compound	space group	system	theory	remark	cell volume per atom [Å³ per atom]	experimental value
Ag3Au	R-3m	-	EAM (force field)	-	16.9	-
Al8In2P5Sb5	Cm	uniaxially strained by +3% along [010]	r2SCAN meta-GGA	-	25.9	-
Co7Fe9	Pm-3m	-	MACE-MPA-0 (machine-learned potential)	-	11.7	-
WTaTe4	P-6m2	-	optB88-vdW	-	28.0	-
SrO2	I4/mmm	-	vdW-DF-cx	-	14.0	volume = 13.76 Å³/atom (diffraction)
Sb2Ga2PAs3	Cm	-	DFT (PBEsol)	-	23.6	-
Sc2Ge2S5	P-3m1	-	DFT-LDA	-	19.4	-
TiN	P63/mmc	-	r2SCAN meta-GGA	-	11.1	TiN (Fm-3m): volume = 9.51 Å³/atom (diffraction)
ordered Mg0.2Zn0.8O	P3m1	(0001) biaxial strain, ε = -0.5%	MACE-MPA-0 (machine-learned potential)	-	12.3	-
MnSr2O3Cl	P4/nmm	spin-restricted	DFT (PBEsol)	-	14.7	MnSr2O3Cl (P4/nmm): volume = 15.60 Å³/atom (diffraction)
Cr2Na3SbO6	C2/m	-	PBE+U	-	12.3	-
cubic K2TeCl6	Fm-3m	pressure: 4 GPa	PET-OMat-S (machine-learned potential)	-	25.7	K2TeCl6 (Fm-3m) at ambient pressure: volume = 28.96 Å³/atom (diffraction)
Li3N	P6/mmm	-	DFT (PBEsol)	-	10.9	volume = 11.36 Å³/atom (diffraction)
ordered Zr0.25Ti0.75Si	Pm	(001) biaxial strain, ε = +1%	r2SCAN meta-GGA	-	15.7	-
Cd6TeS3Se2	Cm	(001) biaxial strain, ε = -0.5%	r2SCAN meta-GGA	-	27.9	-
AgCu4As3S4	Pm	-	DFT (PBE)	-	20.2	-
In3O4Br	P4/mmm	-	DFT (PBEsol)	-	15.8	-
TiZrHf2O8	P-42m	-	DFT (PBE)	-	10.9	-
alpha-Fe2O3	-	magnetic ordering: ferromagnetic	vdW-DF-cx	doubtful	8.5	Fe2O3 (R-3c): volume = 10.06 Å³/atom (diffraction)
InAlO3	Imma	+1% biaxial strain in the (010) plane	DFT (PBE)	-	10.4	-
B2 TiCo	Pm-3m	-	PW91	-	13.2	-
WMnSb2	P-3m1	pressure: 4.5 GPa	MACE-MPA-0 (machine-learned potential)	-	19.4	-
VTaO5	P2_1/m	(001) biaxial strain, ε = +2.4%	DFT (PBEsol)	-	13.2	unstrained VTaO5 (Pnma): volume = 16.19 Å³/atom (diffraction)
NiCoFe2	Pmmm	uniaxially strained by +0.5% along [010]	DFT-LDA	doubtful	10.0	-